First-principles data

Within PBEsol, a nanosheet of MoTe2 is found to have a CBM depth below vacuum of 3.7 eV.
PtHfSe4 (space group No. 12) (+2% biaxial strain in the (100) plane, other dimensions held) was studied in HSEsol, where its theoretical min. direct gap equals 1.247 eV.
AlAu2In3Sb6 (space group No. 21) (on the lattice of In3Ga2AlSb6) was studied in r2SCAN, where its density of electronic states g(E) within roughly 0.4 eV on either side of the Fermi level equals 0.464 states/eV per atom.
Within GFN1-xTB (tight binding), Ni4GeSi3 (space group No. 6) (remark: doubtful: it relaxed to a cell whose proportions differ from the given one's by over 8%) is found to have a modulus of rigidity (Hill average) of 23.90 GPa and a Hill-averaged Young's modulus of 65.91 GPa.
Al2BN3 (space group P63mc) (at 12 GPa) was studied in PET-MAD-S 1.6 (machine-learned potential), where its volume equals 9 Å^3/atom.
Within PET-MAD-S 1.6 (machine-learned potential), TiPbO2S (space group No. 123) is found to have a volume of 15 Å^3/atom.
Sn2PbCaO6 (space group No. 123) was studied in PBEsol, where its a equals 4.048 Å, its cell parameter along the c axis equals 8.100 Å, its density equals 7.264 g/cc and its average distance from each atom to its closest neighbor equals 2.184 Å.
Within MACE-MPA-0 (machine-learned potential), L12 FePd3 (space group Pm-3m) (+2.4% biaxial strain in the (110) plane) is found to have a strain energy per atom of 16.72 meV atom⁻¹ and a direction-averaged in-plane stress σ_ip (positive for tension) of 7.285 GPa.
LaYB8C4 (space group I4/mmm) was studied in PET-OMat-S (machine-learned potential), where its ΔE_f equals 0.0 eV per atom.
Al2GaInN4 (space group No. 187) (at 4 GPa) was studied in PBEsol, where its volume equals 11 Å^3/atom.
NiCoFe3 (space group No. 42) (-3.6% biaxial strain in the (100) plane, other dimensions held) was studied in PET-OMat-S (machine-learned potential), where its strain energy per atom equals 31.04 meV atom⁻¹ and its direction-averaged in-plane stress σ_ip (positive for tension) equals -10.24 GPa.
Within PET-OMat-S (machine-learned potential), CaCd2P2 (space group P-3m1) (+2% biaxial strain in the (0001) plane) is found to have a volume of 23 Å^3/atom. In experiments on unstrained CaCd2P2 (P-3m1), the volume is 22.28 Å³/atom (diffraction).
Pd5La (space group No. 191) (on the lattice of LaNi5) was studied in PBEsol, where its average distance from each atom to its closest neighbor equals 2.493 Å and its first-shell ⟨d⟩ at the Pd site equals 2.436 Å.
InMn2Ca3O8 (space group No. 25) was studied in r2SCAN, where its total magnetic moment per atom equals 0.5 Bohr magnetons per atom.
FeSi-type RuSi (space group No. 198) (+1.5% biaxial strain in the (001) plane, other dimensions held) was studied in PBEsol (remark: without LO-TO splitting), where its maximum zone-center phonon frequency (no LO-TO splitting) equals 432 cm^-1.
SnSiC2 (space group No. 115) was studied in PBE, where its volume equals 13 Å^3/atom.
Within MACE-MPA-0 (machine-learned potential), Sn8AuNi (space group No. 21) (remark: without LO-TO splitting) is found to have a maximum zone-center phonon frequency (no LO-TO splitting) of 159 cm^-1.
W2MoO9 (space group Cmmm) (+2% biaxial strain in the (010) plane) was studied in PBEsol, where its direction-averaged in-plane stress σ_ip (positive for tension) equals 8.913 GPa.
Within SevenNet-l3i5+D3(BJ) (machine-learned potential), LuLaO3 (space group No. 156) (-1.6% uniaxial strain along [0001]) is found to have a volume of 14 Å^3/atom.
A nanosheet of BiSb3Se6 was studied in HSE06, where its theoretical energy band gap equals 1.0 eV.
Within PBEsol, Cd2SbBr (space group P3m1) is found to have a theoretical energy band gap of 0.0 eV.
VBi2AsO8 (space group No. 82) was studied in PET-OMat-S (machine-learned potential), where its compression modulus equals 129 GPa.
Within HSE06, ZnCdSeTe (space group No. 156) is found to have a theoretical energy band gap of 1.6 eV.
Within rigid-ion Morse (force field), rutile GeO2 (space group P42/mnm) (+2% biaxial strain in the (001) plane) is found to have a volume of 10 Å^3/atom. In experiments on unstrained GeO2 (P42/mnm), the volume is 9.21 Å³/atom (diffraction).
GeSiO4 (space group No. 173) (-1% biaxial strain in the (0001) plane) was studied in rigid-ion Morse (force field) (remark: doubtful), where its strain energy per atom equals 2.392 meV atom⁻¹ and its direction-averaged in-plane stress σ_ip (positive for tension) equals -1.563 GPa.
Within PBEsol, CoCuS2 (space group No. 166) (remark: doubtful: the gap is so narrow that the bands may be inverted) is found to have an electron effective mass of 0.42 m_0.
Ta2CO (space group P-6m2) was studied in PBE, where its ΔE_f equals -1.1 eV per atom.
Within MACE-MPA-0+D3(BJ) (machine-learned potential), wurtzite LiI is found to have a lowest zone-centre optic mode frequency (negative when imaginary) of 28.16 cm^-1.
ZrSiO4 (space group No. 166) was studied in PBEsol, where its ΔE_f equals -2.5 eV per atom. When ZrSiO4 (zircon, I41/amd) is measured, the formation enthalpy is -2033.4 kJ/mol (298 K).
Within PBE, ScCu2GaO4 (space group P-3m1) is found to have a modulus of rigidity (Hill average) of 48.68 GPa, a Hill-averaged Young's modulus of 130.7 GPa, a C11 of 198.5 GPa, a C12 of 73.38 GPa and a C13 of 93.44 GPa.
AlGa5N3Sb3 (space group No. 6) was studied in PBE, where its ΔE_f equals -0.1 eV per atom.
NbHfC2 (space group No. 227) was studied in r2SCAN, where its density of electronic states g(E) within roughly 0.4 eV on either side of the Fermi level equals 0.288 states/eV per atom.